Calculated properties

With GFN1-xTB (tight binding), we obtain for B3 TiC a ΔE relative to the B1 phase of 276.1 meV/atom. With PET-OMat-S (machine-learned potential), we obtain for InGa$_{2}$As$_{3}$ (space group P3m1) a second-order elastic constant C$_{44}$ of 28.21 GPa, a Voigt-Reuss-Hill Poisson ratio ν$_{VRH}$ of 0.257, an empirical Vickers hardness estimate of 4.726 GPa, a longitudinal wave speed c$_{L}$ in a polycrystal of 4.316 km/s, a transverse sound velocity v$_{t}$ of the polycrystalline aggregate of 2.467 km/s and a Debye temperature Θ$_{D}$ from the average sound velocity of 276.2 K. Calculations on FePdNi (space group Imm2) (-1% uniaxial strain along [010]) with LDA yield a density of states within about 0.2 eV of the Fermi energy of 0.733 states/eV per atom, an average electron speed at the Fermi level of 3.683 10⁵ m/s, a DOS spin polarization near E$_{F}$ of -55.83 % and a largest local magnetic moment (spin contribution) of 2.863 μB. Calculations on 6H-SiC (space group P6$_{3}$mc) (+2.4% biaxial strain in the (11-20) plane, other dimensions held) with GFN1-xTB (tight binding) yield a strain energy of 19.70 meV/atom and an average in-plane stress (tensile positive) of 11.08 GPa. With MACE-MPA-0 (machine-learned potential), we obtain for MgCd6O7 (space group C2/m) (remark: without LO-TO splitting) a highest phonon wavenumber at q = 0 (without LO–TO splitting) of 445 1/cm. With PBE, we obtain for WSnSe4 (space group P-6m2) (+2.4% biaxial strain in the (0001) plane, other dimensions held) a theoretical electronic band gap of 0.00 eV. Calculations on delta′-NbN (space group P63/mmc) (started as P63/mmc (form 2)) with r2SCAN yield a density of states within about 0.2 eV of the Fermi energy of 0.179 states/eV per atom and an average electron speed at the Fermi level of 4.591 10⁵ m/s. With SevenNet-0 (machine-learned potential), we obtain for SnSi3O8 (space group C2) a V/N of 16.5 Å3/atom. With PBE+D3(BJ), we obtain for CaCuOS (space group Pmmm) (remark: doubtful) a density of states within about 0.2 eV of the Fermi energy of 0.249 states/eV per atom. With PBEsol, we obtain for HfSiC$_{2}$ (space group P3m1) a conduction-band effective mass of 0.58 m0. With PBE, we obtain for ordered Ta$_{0.875}$Nb$_{0.125}$ (space group Im-3m) a bulk modulus B of 192 GPa. Calculations on a free-standing 2D crystal of TiF$_{3}$ (-1% biaxial strain in its plane) with HSEsol yield a total magnetic moment per atom of 0.25 μB per atom. With WC, we obtain for LaSc$_{2}$S$_{4}$I (space group P4/mmm) a theoretical electronic band gap of 0.68 eV. Calculations on LiCaAlP$_{2}$ (space group Pmmm) with r2SCAN yield a density of states within about 0.2 eV of the Fermi energy of 0.486 states/eV per atom. With PBE, we obtain for LuNiCuAs (space group I4$_{1}$/amd) a total magnetic moment per atom of 0.00 μB per atom. Calculations on KYS$_{2}$ (space group R-3m) (+1.5% uniaxial strain along [11-20]) with PBEsol yield a theoretical direct gap E$_{g}$,dir of 2.890 eV. With CHGNet 0.3.0 (machine-learned potential), we obtain for Li$_{2}$BiNbO$_{6}$ (space group R-3) a V/N of 11.8 Å3/atom. Calculations on Ru$_{3}$Si (space group Fm-3m) with PBEsol yield a total magnetic moment per atom of 0.39 μB per atom. With PBE+rVV10L, we obtain for Ag (space group Cmcm) a density of states within about 0.2 eV of the Fermi energy of 0.239 states/eV per atom and an average electron speed at the Fermi level of 13.10 10⁵ m/s. Calculations on ordered CdSe$_{0.5}$Te$_{0.5}$ (space group R3m) with PBEsol+D3(BJ) yield a V/N of 29.7 Å3/atom. With PBEsol, we obtain for Al3B3N5P (space group Cm) an a-axis lattice constant of 12.64 angstrom, a b lattice parameter of 3.020 angstrom, a cell length c of 7.057 angstrom, a crystallographic density D$_{x}$ of 2.870 g/cm3, an average distance from each atom to its closest neighbor of 1.635 angstrom and a conventional-cell β of 112.9 deg. Calculations on Ge$_{2}$SiC (space group P-6m2) (at 1 GPa) with GFN1-xTB (tight binding) (remark: without LO-TO splitting) yield a highest phonon wavenumber at q = 0 (without LO–TO splitting) of 556 1/cm. With WC, we obtain for GeSi2 (space group P3m1) (remark: doubtful: it includes the strain energy of another functional's geometry) a formation enthalpy of 0.01 eV/atom. With PBE+D3(BJ), we obtain for V2Mo2O11 (space group R-3m) (-1.5% uniaxial strain along [0001]) an a-axis lattice constant of 5.439 angstrom, a cell length c of 24.47 angstrom, a crystallographic density D$_{x}$ of 3.733 g/cm3, an average distance from each atom to its closest neighbor of 1.773 angstrom, a d$_{min}$(V–first shell) of 1.805 angstrom and a d$_{max}$ from V to its first coordination shell of 1.927 angstrom. Calculations on cubic CaTiO$_{3}$ (space group Pm-3m) with LDA yield a conduction-band effective mass of 0.52 m0. With PBEsol, we obtain for In$_{6}$Se$_{7}$ (space group P2$_{1}$/m) (-1.6% uniaxial strain along [010]) a V/N of 25.2 Å3/atom. When unstrained In6Se7 (P21) is measured, the volume is 25.55 Å³/atom (diffraction). Calculations on HfVSe$_{4}$ (space group P-3m1) (-1% biaxial strain in the (0001) plane) with PBE+D3(BJ) yield a total magnetic moment per atom of 0.17 μB per atom. With PBEsol, we obtain for Cs$_{2}$PbSnBr$_{6}$ (space group P4/mmm) (P4/mmm order with 67% unlike pairs) an energy relative to the Fm-3m ordering of 0.281 meV/atom. Calculations on Na$_{4}$Au$_{2}$CS (space group Amm2) with PET-OMAD-S (machine-learned potential) yield a V/N of 19.3 Å3/atom. With MACE-MPA-0 (machine-learned potential), we obtain for Pd$_{2}$PtNi$_{5}$ (space group Cmmm) a bulk modulus B of 195 GPa. Calculations on Rb$_{2}$Cr$_{6}$O$_{13}$ (space group C2/m) with PBE+U yield a total magnetic moment per atom of 0.57 μB per atom. With PBEsol, we obtain for monoclinic SrC$_{2}$ an average distance from the Sr site to its 10 nearest neighbors of 2.930 angstrom.